Calculations on wurtzite boron nitride with AM05 yield a cell volume per atom of 5.9 A^3/atom. Experimentally, BN (F-43m) has a volume of 5.91 Å³/atom (diffraction).

With PBE+D3(BJ), we obtain for ordered InTe0.5Se0.25S0.25 in #156 ((0001) biaxial strain, ε = +1.5%) a perpendicular strain ε_⊥ along the (0001) normal of -1.174 %.

Calculations on Na2KInF6 (sodium potassium indium fluoride) in #225 with PET-MAD-S 1.6 (machine-learned potential) yield a formation energy of -2.74 eV/atom.

With DFT-PBEsol, we obtain for W3MoO12 in Pmm2 (-4.5% biaxial strain in the (001) plane, other dimensions held) an average in-plane normal stress (+ tensile, − compressive) of -25.82 GPa.

With DFT-PBEsol, we obtain for Al4Hf3C6 (aluminum hafnium carbide) in #166 ((0001) biaxial strain, ε = +1.5%) (remark: doubtful: the k-mesh, or the interpolation on it, may be too coarse) a mean density of states in a window of roughly ±0.4 eV centred on E_F of 0.145 states/eV per atom.

Calculations on Ba3SrMo4O16 in P1 (+1.5% biaxial strain in the (010) plane, other dimensions held) with DFT-PBEsol (remark: doubtful) yield an average electron effective mass of 2.32 m_e.

With PET-OMat-S (machine-learned potential), we obtain for LiSeSnTe in #160 a bulk elastic modulus of 33 GPa.

With rev-vdW-DF2, we obtain for ordered ZrS0.5Se0.25Te1.25 in #6 (fixed Mo4S2SeTe5 cell) (remark: doubtful) a mean density of states in a window of roughly ±0.4 eV centred on E_F of 0.840 states/eV per atom.

Calculations on ordered CuIn0.5Ga0.5O2 in #58 ((100) biaxial strain, ε = +2%) with PET-OMat-S+D3(BJ) (machine-learned potential) yield an E_strain of 9.161 meV/atom and an average in-plane normal stress (+ tensile, − compressive) of 5.647 GPa.

With DFT-PBE, we obtain for O9TeW2 in #65 (+4.5% [001]/[010] shear strain) (remark: doubtful) a hole effective mass (harmonic mean over directions) of 1.677 m_e.

With DFT-PBE, we obtain for ordered Ba0.5Sr0.5MnO3 in #187 (remark: not the ground state) a cell volume per atom of 13.5 A^3/atom.

With DFT-r2SCAN, we obtain for the Fe-Ni compound FeNi2 in #139 ((001) biaxial strain, ε = +2.4%) a mean density of states in a window of roughly ±0.2 eV centred on E_F of 0.664 states/eV per atom, a Fermi velocity averaged over the Fermi surface of 4.492 10⁵ m/s, a spin polarization near E_F of -57.45 %, a largest single-site spin moment (m_max) of 3.007 μ_B, an E_strain of 10.03 meV/atom and an average in-plane normal stress (+ tensile, − compressive) of 5.599 GPa.

Calculations on wurtzite indium arsenide in #186 with PET-OMAD-S (machine-learned potential) yield a cell volume per atom of 28.3 A^3/atom. When InAs (F-43m) is measured, the volume is 27.79 Å³/atom (diffraction).

With SevenNet-0 (machine-learned potential), we obtain for Al2AsGaSb2 in #156 (-2.25% equibiaxial strain in (0001), other strain components zero) a softest optical mode frequency at q = 0 (negative if unstable) of 38.61 cm⁻¹.

With DFT (LDA), we obtain for copper(I) bromide in #129 (fixed CuI cell) a softest optical mode frequency at q = 0 (negative if unstable) of -42.08 cm⁻¹.

With rVV10, we obtain for As2Ge2Te5 in #164 a softest optical mode frequency at q = 0 (negative if unstable) of -76.28 cm⁻¹.

With DFT-PBEsol, we obtain for D022 TaAl3 in I4/mmm (-2% uniaxial strain along [110]) a lattice parameter along the a axis of 3.794 angstrom, a length of lattice vector c of 8.533 angstrom, a crystal density of 7.081 g/cm^3, an average nearest-neighbor distance ⟨d_NN⟩ of 2.653 angstrom, a minimum first-shell coordination distance d_min of Al of 2.653 angstrom and a longest Al bond length in the first coordination shell of 2.855 angstrom. Experimentally, unstrained TaAl3 (I4/mmm) has a = 3.842, c = 8.553 Å (diffraction). Experimentally, unstrained TaAl3 (I4/mmm) has a density of 7.02 g/cm³ (298 K).

With PBEsol0, we obtain for ordered Ba0.5Ca0.5FI in #160 a calculated smallest direct gap of 5.184 eV.

With DFT-PBE, we obtain for the Mo-Ga compound Mo3Ga in #223 (fixed V3Ga cell) an average nearest-neighbor distance ⟨d_NN⟩ of 2.464 angstrom and a mean bond length between the Mo site and its 14 nearest neighbours of 2.782 angstrom.

With Stillinger-Weber (force field), we obtain for ordered CdS0.5Se0.25Te0.25 in #160 ((0001) biaxial strain, ε = -1%) a cell volume per atom of 27.2 A^3/atom.

Calculations on Al2Cu in P-3m1 (-2% biaxial strain in the (0001) plane) with DFT-PBEsol yield a softest optical mode frequency at q = 0 (negative if unstable) of 155.8 cm⁻¹.

Calculations on ordered W0.5Mo0.5SSe in #6 ((001) biaxial strain, ε = -1.5%) with GFN1-xTB (tight binding) (remark: doubtful: it relaxed to a cell whose proportions differ from the given one's by over 8%; without LO-TO splitting) yield a highest phonon wavenumber at q = 0 (without LO–TO splitting) of 404 cm⁻¹.

With DFT-PBE, we obtain for a sheet of Li3Ga2FeS6 (lithium gallium iron sulfide) (remark: not the ground state) a magnetic moment of 0.42 μ_B/atom.

Calculations on gamma-molybdenum monocarbide with DFT-PBEsol yield a softest optical mode frequency at q = 0 (negative if unstable) of 552.1 cm⁻¹.

With DFT-PBEsol, we obtain for Ba3ZrSn2O9 (barium zirconium tin oxide) in #123 (fixed Ba3ZrTi2O9 cell) an average nearest-neighbor distance ⟨d_NN⟩ of 2.184 angstrom and a mean bond length between the Sn site and its 6 nearest neighbours of 2.020 angstrom.

With DFT-PBEsol, we obtain for β-silicon carbide ((110) biaxial strain, ε = +1.5%) a softest optical mode frequency at q = 0 (negative if unstable) of 751.6 cm⁻¹, an average high-frequency dielectric constant of 7.149 and a zero-frequency electronic refractive index (directional average) of 2.674. Measurements on unstrained SiC (F-43m) find an electronic permittivity of 6.52. Measurements on unstrained SiC (cubic, F-43m) find a refractive index of 2.65 (at 589 nm).

Calculations on BrI5Pb3 in #156 with DFT (LDA) yield a calculated smallest direct gap of 1.862 eV.

Calculations on PbCdSe2 (lead cadmium selenide) in #187 with DFT-r2SCAN (remark: doubtful) yield a mean density of states in a window of roughly ±0.2 eV centred on E_F of 0.206 states/eV per atom.

With DFT-PBEsol, we obtain for LiAgClBr in P4/mmm (+2.4% biaxial strain in the (100) plane) an E_strain of 4.084 meV/atom and an average in-plane normal stress (+ tensile, − compressive) of 1.373 GPa.

With DFT (LDA), we obtain for RhPtO4 (rhodium platinum oxide) in #65 ([010] axis strained uniaxially by -1.5%) a calculated energy band gap of 0.00 eV.

With PET-MAD-S 1.6 (machine-learned potential), we obtain for B2InN4Y in #47 a cell volume per atom of 10.8 A^3/atom.

Calculations on MoW2S9 (molybdenum tungsten sulfide) in #65 with DFT-r2SCAN yield a cell volume per atom of 27.6 A^3/atom.